Benchmark for Sr2PbO4-type Cd2SnO4

Volume. Calculations give 12.69 Å³/atom with vdW-DF-cx, 12.68 Å³/atom with r2SCAN+SOC, 12.64 Å³/atom with GGA-PBEsol, 13.33 Å³/atom with rVV10, 12.68 Å³/atom with r²SCAN, 13.36 Å³/atom with optPBE-vdW, 12.38 Å³/atom with LDA, 12.65 Å³/atom with PBE0, 12.66 Å³/atom with HSE, 13.72 Å³/atom with BLYP, 12.68 Å³/atom with PET-MAD-S 1.6 (machine-learned potential), 13.21 Å³/atom with GGA-PBE, 12.65 Å³/atom with SCAN and 12.59 Å³/atom with r2SCAN+D3(BJ)-ATM. Experiment gives 12.51 Å³/atom (diffraction).